Simulation summary

When InSn2Te3 [#12] is calculated with r2SCAN, the lattice parameter a is 7.715 Å, the lattice parameter b is 4.453 Å, the unit cell dimension c is 11.01 Å, the crystallographic density Dx is 6.453 g cm⁻³, the average nearest-neighbor distance is 3.152 Å and the average nearest-neighbor distance around In (CN = 6) is 3.153 Å.

When Lu2CuAl3 [#8] is calculated with rVV10, the density of states N(E) averaged over approximately EF ± 0.2 eV is 0.617 states/eV per atom.

When IrIn6 [#123] ((110) in-plane biaxial strain of -3%) is calculated with OFR2, the density of states N(E) averaged over approximately EF ± 0.2 eV is 0.444 states/eV per atom.

We ran PBEsol on wurtzite ZnS [P63mc] (-1.6% uniaxial strain along [11-20]) and found that its energy relative to the unstrained structure is 1.558 meV/atom and its uniaxial stress σ (positive in tension) is -1.529 GPa.

When KRb2Ag3Sb2 [#166] is calculated with rev-vdW-DF2, the formation energy is -0.3 eV atom⁻¹.

We ran LDA on Ir3Co [#221] (lattice parameters set to Ir3Rh values) (remark: without LO-TO splitting) and found that its highest optical phonon frequency at Γ is 172 cm⁻¹.

We ran LDA on SrCaMgPAs [#36] and found that its volume is 24 Å3/atom.

When Cu2InGaS4 [I-4] (on the lattice of Cu2InGaSe4) is calculated with PBEsol, the lowest Γ-point phonon frequency excluding acoustic modes (imaginary reported as negative) is 73.82 cm⁻¹, the ε∞ (isotropic average) is 6.149 and the zero-frequency electronic refractive index (directional average) is 2.480.

When Ca4Ni [#221] is calculated with HISS, the bulk modulus B0 is 24 GPa.

When Sc4Co [#87] ((100) in-plane biaxial strain of +0.5%) is calculated with HSE06, the theoretical bandgap energy is 0.0 eV.

When MgAu2Sn [#6] is calculated with SevenNet-l3i5 (machine-learned potential) (remark: doubtful), the bulk modulus B0 is 69 GPa.

When PbSi3Ge4 [#160] ((0001) in-plane biaxial strain of -1.5%) is calculated with PET-MAD-S 1.6 (machine-learned potential), the lowest Γ-point phonon frequency excluding acoustic modes (imaginary reported as negative) is 34.64 cm⁻¹.

When Ti3Co2In3 [P-62m] is calculated with PBEsol (remark: without LO-TO splitting), the highest optical phonon frequency at Γ is 263 cm⁻¹.

When Sc2InAl3Sb6 [#6] is calculated with LDA, the density of states N(E) averaged over approximately EF ± 0.4 eV is 0.425 states/eV per atom.

When NaLiRaSnSe4 [#82] (+3.6% [001] uniaxial strain) is calculated with PBEsol, the εs is 11.

We ran MACE-MPA-0 (machine-learned potential) on cubic double perovskite Sr2AlNbO6 ((001) in-plane biaxial strain of -1%) and found that its volume is 12 Å3/atom.

We ran HSE06 on Lu2BiPO8 [#5] and found that its theoretical lowest direct band-gap energy E_dir is 3.200 eV.

When CaTe [#194] (at p = 1.5 GPa) is calculated with LDA, the theoretical bandgap energy is 1.3 eV. In experiments on CaTe (Fm-3m) at ambient pressure, the optical gap is 4.1 eV.

We ran HSE06 on anatase (TiO2) (+0.5% [110] uniaxial strain) and found that its theoretical bandgap energy is 3.6 eV. In the lab, unstrained TiO2 (anatase, I41/amd) shows a band gap of 3.2 eV (bulk value).

We ran HSE06 on SrPbFeBiO6 [#216] (lattice parameters set to SrPbFeNbO6 values) and found that its maximum atom-resolved spin moment is 4.124 Bohr magnetons.

When K4H2ClBr [#10] ((001) in-plane biaxial strain of -3%) is calculated with PBEsol, the volume is 27 Å3/atom.

We ran PBEsol on RbCsSc2Te4 [P-6m2] and found that its formation energy is -1.2 eV atom⁻¹.

When Ag2ZnSnS4 [I-42m] (+1.5% biaxial strain in the (001) plane, other dimensions held) is calculated with CAM-B3LYP, the theoretical bandgap energy is 4.0 eV.

When Ag4LiI5 [#166] is calculated with MACE-MPA-0 (machine-learned potential), the Hill shear modulus is 9.96 GPa, the Hill-averaged Young's modulus is 26.83 GPa, the C11 is 42.72 GPa, the C12 is 22.70 GPa, the C13 is 22.39 GPa and the C33 is 43.13 GPa.